First-principles data

1. rhombohedral Y2Sc3N5 in R-3m, +0.5% (0001) biaxial strain: PET-OMat-S+D3(BJ) (machine-learned potential) V/N 13 Å³/atom
2. tetragonal Ru2Cu in I4/mcm: PBEsol electronic density of states near the Fermi level (within about 0.2 eV) 1.105 states/eV per atom
3. O3-sodium chromium oxide: rSCAN (remark: not the ground state) highest spin magnetic moment among all atomic sites 2.887 μ_B
4. Cu3Ti-type Cu3Sn: PBE V/N 15 Å³/atom [expt.: volume 14.05 Å³/atom (diffraction)]
5. HfTiN2 in Pmmn, -1% biaxial strain in the (001) plane: PBEsol theoretical band-gap energy 0.0 eV
6. orthorhombic HFeO2 in Pmn2_1, under +4.5% shear between [100] and [001]: LDA electronic density of states near the Fermi level (within about 0.2 eV) 0.514 states/eV per atom, degree of spin polarisation around EF -99.32 %, highest spin magnetic moment among all atomic sites 0.909 μ_B, E_strain 5.387 meV atom⁻¹, τ 5.656 GPa [expt.: unstrained HFeO2 (Pnma): ordered moment 4.45 μB (powder, for Fe, neutron diffraction)]
7. orthorhombic ZrVW in Imma, +1.2% (010) biaxial strain: PBE a 5.374 angstrom, b-axis lattice constant 5.249 angstrom, c lattice constant 7.569 angstrom, calculated density 10.14 g/cc, mean nearest-neighbour distance 2.795 angstrom, shortest Zr nearest-neighbour distance 3.096 angstrom
8. tetragonal Sn2GeSi in P-4m2: PBE formation energy 0.1 eV/atom
9. GaAlN2 in R3m, -0.75% uniaxial strain along [11-20]: PBE0@PBE theoretical direct band gap 4.660 eV
10. tetragonal Mn2FeNi in P4/mmm, +1% (100) biaxial strain: PBE (remark: doubtful) V/N 11 Å³/atom
11. rhombohedral Co4NiSi10 in R-3m: MACE-MPA-0 (machine-learned potential) GH 68.74 GPa, polycrystalline Young's modulus (Hill) 183.8 GPa, elastic stiffness c11 305.9 GPa, elastic stiffness c12 141.5 GPa, elastic stiffness c13 118.2 GPa, elastic stiffness c33 328.0 GPa
12. trigonal Pb5C4Ge in P3m1: SCAN theoretical band-gap energy 0.0 eV
13. tetragonal Mg3SSe2 in I-4m2: revPBE+D3(BJ) elastic stiffness c33 58.95 GPa, elastic stiffness c44 20.33 GPa, Poisson's ratio νH in the Hill approximation 0.379, polycrystalline longitudinal elastic wave velocity vl 4.894 km s⁻¹, aggregate shear-wave velocity VS 2.161 km s⁻¹, θD from the mean sound velocity 248.8 K
14. trigonal Zr10AlCd6Sn in P-31m: r2SCAN theoretical band-gap energy 0.0 eV
15. tetragonal Fe2IrNi in P4/mmm: PBE (remark: doubtful) formation energy 0.0 eV/atom
16. orthorhombic Pb3CdSn2S6 in Cmmm, +0.75% (100) biaxial strain: PBEsol E_strain 1.175 meV atom⁻¹, average in-plane stress (tensile positive) 1.119 GPa
17. tetragonal CsSn2PCl6 in P4/mmm: PET-OMAD-S (machine-learned potential) formation energy -0.6 eV/atom
18. rhombohedral TaWCo3Cu in R3m: r2SCAN (remark: doubtful: it includes the strain energy of another functional's geometry) formation energy 0.2 eV/atom
19. orthorhombic In4PSb3 in Pmm2, +3.6% uniaxial deformation along [001]: MACE-MPA-0 (machine-learned potential) V/N 34 Å³/atom
20. monoclinic TiIrPd2Si4 in Pm, -1% (001) biaxial strain: PBEsol V/N 14 Å³/atom
21. tetragonal La2ScAlO6 in P4/mmm: LAK theoretical band-gap energy 3.5 eV
22. monoclinic Ru3Ir2Co in C2/m, +1% (100) biaxial strain: LDA magnetic moment per atom 0.0 Bohr magnetons per atom
23. FeB-type titanium monosilicide, -1% uniaxial deformation along [010]: PBEsol electronic density of states near the Fermi level (within about 0.2 eV) 0.298 states/eV per atom
24. monoclinic BaSr2Zn3O6 in C2: revPBE harmonic mean of the directional hole effective masses 1.918 m_e
25. tetragonal NbTiO4 in P4/mmm: PBEsol V/N 10 Å³/atom
26. PbTiO2Se in P4/mmm: MACE-MPA-0+D3(BJ) (machine-learned potential) bulk modulus K 108 GPa
27. hexagonal TaNb3N4 in P-6m2: PW91 theoretical band-gap energy 0.0 eV
28. cubic BiTiO3 in Pm-3m: PBE electronic density of states near the Fermi level (within about 0.2 eV) 0.475 states/eV per atom
29. hexagonal CaPd5 in P6/mmm: LDA electronic density of states near the Fermi level (within about 0.2 eV) 0.833 states/eV per atom
30. HfTi3V2N6 in Pmm2: GFN1-xTB (tight binding) bulk modulus K 230 GPa
31. monoclinic Cs2CoZn2O4 in C2/c: PBE+U highest spin magnetic moment among all atomic sites 2.640 μ_B
32. MoN in P63/mmc: PBE V/N 10 Å³/atom [expt.: MoN (P63mc): volume 10.01 Å³/atom (diffraction)]